Computed values

Al2B2N3As (Pmm2) by rVV10 -> a 3.038 Å, b-axis lattice constant 7.085 Å, c 5.334 Å, volumetric mass density 2.784 g/cm³, mean nearest-neighbour (NN) spacing 1.698 Å, distance from arsenic to the closest atom in its first coordination shell 1.924 Å
Ca4 Fe6 O16 W1 (Fmm2, no. 42) by PBE+U -> a 13.88 Å, b-axis lattice constant 13.88 Å, c 9.846 Å
MnP-type nickel monosilicide (Pnma, no. 62) by r2SCAN -> a 5.143 Å, b-axis lattice constant 3.309 Å, c 5.593 Å, volumetric mass density 6.055 g/cm³, mean nearest-neighbour (NN) spacing 2.265 Å, distance from nickel to the closest atom in its first coordination shell 2.265 Å; vs lab value: a = 5.15, b = 3.35, c = 5.6 Å (powder, X-ray diffraction, on the paper's own axes), density 5.927 g/cm³ (X-ray)
germanium(II) fluoride (P2_12_12_1, no. 19), uniaxially strained by +1.5% along [001] by rev-vdW-DF2 -> a 4.562 Å, b-axis lattice constant 5.169 Å, c 8.075 Å, volumetric mass density 3.859 g/cm³, mean nearest-neighbour (NN) spacing 1.906 Å, distance from fluorine to the closest atom in its first coordination shell 1.898 Å; vs lab value: GeF2 (P212121): a = 4.682, b = 5.158, c = 8.312 Å (diffraction, on the paper's own axes); unstrained GeF2 (orthorhombic, P212121): density 3.64 g/cm³ (298 K)
RuIr4Co3 (P2) by PBEsol -> a 4.492 Å, b-axis lattice constant 5.267 Å, c 4.561 Å, volumetric mass density 17.11 g/cm³, mean nearest-neighbour (NN) spacing 2.594 Å, β angle of the conventional unit cell 109.7 °
CaNiV3O8 (R-3m) by PBE+U -> a 5.910 Å, c 17.12 Å
Pt1 S4 Zr1 (P2/m, no. 10) by PBE+D3(BJ) -> a 5.608 Å, b-axis lattice constant 3.608 Å, c 5.830 Å, volumetric mass density 5.843 g/cm³, mean nearest-neighbour (NN) spacing 2.451 Å, β angle of the conventional unit cell 92.89 °
Co2 Gd2 Ni7 Sn1 (Cmmm, no. 65) by PBE+U -> a 4.902 Å, b-axis lattice constant 8.829 Å, c 8.123 Å
Ga4 Ti5 (P6_3/mcm, no. 193), uniaxially strained by +1% along [0001] by r2SCAN -> a 7.811 Å, c 5.453 Å, volumetric mass density 5.973 g/cm³, mean nearest-neighbour (NN) spacing 2.642 Å, distance from gallium to the closest atom in its first coordination shell 2.606 Å, distance from Ga to its farthest first-shell neighbor 2.824 Å; vs lab value: unstrained Ga4 Ti5 (P63/mcm): a = 7.861, c = 5.452 Å (diffraction)
nickelous iodide, 2D sheet by PBEsol (remark: not the ground state) -> a 3.881 Å, mean nearest-neighbour (NN) spacing 2.689 Å, vertical distance between the top and bottom atoms 2.975 Å
C4 Mo1 Nb1 Ta2 (C2/m, no. 12), (100)-plane biaxial strain: -0.75% by PBEsol -> a 10.40 Å, b-axis lattice constant 3.095 Å, c 5.383 Å, volumetric mass density 11.65 g/cm³, mean nearest-neighbour (NN) spacing 2.186 Å, distance from molybdenum to the closest atom in its first coordination shell 2.202 Å
Ag3 Li1 O2 (Ibam, no. 72), (001)-plane biaxial strain: +2% by PBE -> a 6.186 Å, b-axis lattice constant 10.21 Å, c 5.663 Å, volumetric mass density 6.736 g/cm³, mean nearest-neighbour (NN) spacing 2.116 Å, distance from oxygen to the closest atom in its first coordination shell 2.074 Å; vs lab value: Ag3 Li1 O2 (Ibam): a = 5.974, b = 9.945, c = 5.694 Å (diffraction, on the paper's own axes); unstrained Ag3 Li1 O2 (Ibam): density 7.04 g/cm³
Co1 Fe3 Te4 (P-4m2, no. 115), (001)-plane biaxial strain: +3% by rev-vdW-DF2 -> a 3.792 Å, c 12.26 Å, volumetric mass density 6.944 g/cm³, mean nearest-neighbour (NN) spacing 2.532 Å, distance from tellurium to the closest atom in its first coordination shell 2.476 Å, distance from Te to its farthest first-shell neighbor 2.589 Å
Co1 Fe4 Ni3 (P4mm, no. 99) by PBEsol -> a 2.437 Å, c 14.50 Å, volumetric mass density 8.840 g/cm³, mean nearest-neighbour (NN) spacing 2.437 Å, distance from iron to the closest atom in its first coordination shell 2.437 Å, distance from Fe to its farthest first-shell neighbor 2.579 Å
strontium titanium trioxide (P4mm, no. 99), at a pressure of 10 GPa by PBEsol -> a 3.833 Å, c 3.833 Å, volumetric mass density 5.409 g/cm³, mean nearest-neighbour (NN) spacing 2.075 Å, distance from Sr to its farthest first-shell neighbor 2.712 Å, relative volume change -4.867 %; vs lab value: SrTiO3 (phase not stated) at ambient pressure: density 5110 kg/m³ (single crystal, cubic m3m)
Mg2 O4 Pt1 (Imma, no. 74), uniaxially strained by -2.25% along [001] by LDA -> a 5.921 Å, b-axis lattice constant 6.144 Å, c 8.229 Å, volumetric mass density 6.828 g/cm³, mean nearest-neighbour (NN) spacing 1.980 Å, distance from oxygen to the closest atom in its first coordination shell 1.928 Å